{"compound": "ordered W₀.₇₅Mo₀.₂₅O₃", "space_group": "P4", "system": "uniaxial strain ε = -2% along [001]", "method": "DFT-PBEsol", "average volume per atom [Å³/atom]": 13.4}
{"compound": "In₃PAs₂", "space_group": "P3m1", "method": "RPBE", "average volume per atom [Å³/atom]": 29.9}
{"compound": "Ni₂V₃SbO₈", "space_group": "C2", "method": "PBE+U", "average volume per atom [Å³/atom]": 12.0}
{"compound": "SiO₂", "space_group": "C2/c", "system": "+1.6% biaxial strain parallel to (010)", "experiment": "unstrained SiO2 (C2/c): volume 17.22 Å³/atom (diffraction)", "method": "Tersoff (force field)", "average volume per atom [Å³/atom]": 16.3}
{"compound": "ordered Sn₀.₂₅Ge₀.₁₂₅Si₀.₆₂₅", "space_group": "Cm", "method": "GFN1-xTB (tight binding)", "average volume per atom [Å³/atom]": 24.3}
{"compound": "VOTe", "space_group": "Cmmm", "method": "DFT-PBEsol", "average volume per atom [Å³/atom]": 16.1}
{"compound": "CuIn₅O₈", "space_group": "F4̄3m", "system": "uniaxial strain ε = +0.5% along [001]", "method": "DFT (r2SCAN)", "average volume per atom [Å³/atom]": 13.4}
{"compound": "ordered W₀.₇₅Mo₀.₂₅Se₂", "space_group": "Pmm2", "method": "GFN1-xTB (tight binding)", "average volume per atom [Å³/atom]": 19.0}
{"compound": "MnFePt6", "space_group": "Fm-3m", "method": "PET-OMat-S (machine-learned potential)", "remark": "not the ground state", "average volume per atom [Å³/atom]": 15.0}
{"compound": "Ag₂InGaTe₄", "space_group": "Fmm2", "system": "uniaxial strain ε = +3.6% along [010]", "method": "DFT (LDA)", "average volume per atom [Å³/atom]": 30.8}
{"compound": "ordered GaP₀.₆As₀.₄", "space_group": "R3m", "system": "uniaxial strain ε = -0.5% along [0001]", "method": "CHGNet 0.3.0 (machine-learned potential)", "average volume per atom [Å³/atom]": 21.8}
{"compound": "Ga2NP", "space_group": "P-6m2", "method": "PBE+D3(BJ)", "remark": "doubtful: it relaxed to a cell whose proportions differ from the given one's by over 8%", "average volume per atom [Å³/atom]": 16.8}
{"compound": "Lu6AuIn", "space_group": "Pm-3", "method": "DFT-PBE", "average volume per atom [Å³/atom]": 25.9}
{"compound": "Pb₂HfNbO₆", "space_group": "P4/mmm", "method": "optB88-vdW", "average volume per atom [Å³/atom]": 13.9}
{"compound": "CoAuAg₂", "space_group": "Pmm2", "system": "AFM stacking of FM (001) layers", "method": "DFT-PBEsol", "average volume per atom [Å³/atom]": 15.3}
{"compound": "ordered In₀.₅Ga₀.₅Sb", "space_group": "P3m1", "method": "MACE-MPA-0 (machine-learned potential)", "average volume per atom [Å³/atom]": 32.9}
{"compound": "TiTa₃Mo₄", "space_group": "Cmm2", "system": "+1% biaxial strain parallel to (010)", "method": "EAM (force field)", "average volume per atom [Å³/atom]": 16.8}
{"compound": "MoCrNi₂", "space_group": "P4/mmm", "system": "+1.2% biaxial strain parallel to (001)", "method": "PET-MAD-S 1.6 (machine-learned potential)", "average volume per atom [Å³/atom]": 12.0}
{"compound": "wurtzite LiF", "system": "at 6 gigapascals", "experiment": "LiF (Fm-3m) at ambient pressure: volume 8.17 Å³/atom (diffraction)", "method": "PBE+D4", "average volume per atom [Å³/atom]": 9.0}
{"compound": "RbGaF₄", "space_group": "I4̄m2", "method": "DFT-PBE", "average volume per atom [Å³/atom]": 19.2}
{"compound": "KCoF₃", "space_group": "P4/mmm", "system": "at 4.5 gigapascals", "experiment": "KCoF3 (Pm-3m) at ambient pressure: volume 13.49 Å³/atom (diffraction)", "method": "MACE-MPA-0 (machine-learned potential)", "average volume per atom [Å³/atom]": 13.3}
{"compound": "Ni₄AgCuSn₂", "space_group": "R3̄m", "system": "uniaxial strain ε = +2.25% along [0001]", "method": "PET-OMat-S (machine-learned potential)", "average volume per atom [Å³/atom]": 14.2}
{"compound": "wurtzite GaN", "space_group": "P63mc", "experiment": "volume 11.52 Å³/atom (diffraction)", "method": "DFT-PBEsol", "average volume per atom [Å³/atom]": 11.4}
{"compound": "ordered AlAs₀.₅Sb₀.₅", "space_group": "P3m1", "method": "DFT-PBE", "average volume per atom [Å³/atom]": 26.7}
{"compound": "NiCu₄", "space_group": "C2/m", "system": "-0.5% biaxial strain parallel to (100)", "method": "MEAM (force field)", "average volume per atom [Å³/atom]": 11.6}
{"compound": "CGeSi", "space_group": "P3m1", "method": "MACE-MPA-0 (machine-learned potential)", "average volume per atom [Å³/atom]": 14.3}
{"compound": "hexagonal InN", "experiment": "volume 15.39 Å³/atom (diffraction)", "method": "DFT-PBEsol", "average volume per atom [Å³/atom]": 15.5}
{"compound": "NbWCo₄", "space_group": "F4̄3m", "method": "SevenNet-0 (machine-learned potential)", "average volume per atom [Å³/atom]": 12.5}
{"compound": "Ag₂MnSnS₄", "space_group": "I4̄2m", "system": "+1% biaxial strain parallel to (001)", "method": "MACE-MPA-0 (machine-learned potential)", "average volume per atom [Å³/atom]": 24.0}
{"compound": "ZrZnP", "space_group": "P6̄2m", "method": "PET-MAD-S 1.6 (machine-learned potential)", "average volume per atom [Å³/atom]": 15.9}
{"compound": "MgSnN₂", "space_group": "R3m", "method": "PET-MAD-S 1.6 (machine-learned potential)", "average volume per atom [Å³/atom]": 14.1}
{"compound": "Zr5Te2Se2", "space_group": "C2/m", "method": "DFT-PBE", "average volume per atom [Å³/atom]": 23.8}